Computed values

With r2SCAN+rVV10, we obtain for monoclinic Cs$_2$KSc$_3$Hf$_2$S$_{10}$ (space group No. 8) (remark: without LO-TO splitting) a maximum zone-center phonon frequency (no LO-TO splitting) of 345 1/cm. Calculations on cubic FeTiS (space group No. 216) with r2SCAN meta-GGA (remark: without LO-TO splitting) yield a maximum zone-center phonon frequency (no LO-TO splitting) of 314 1/cm. With r2SCAN+rVV10, we obtain for BaF2 (space group P-3m1) (remark: without LO-TO splitting) a maximum zone-center phonon frequency (no LO-TO splitting) of 256 1/cm. In the lab, BaF2 (fluorite, Fm-3m) shows a highest zone-centre phonon of 240.9 cm⁻¹ (single crystal, 300 K, Raman spectroscopy). Calculations on orthorhombic K$_2$TeSe$_2$ (space group No. 44) with r2SCAN meta-GGA (remark: without LO-TO splitting) yield a maximum zone-center phonon frequency (no LO-TO splitting) of 178 1/cm.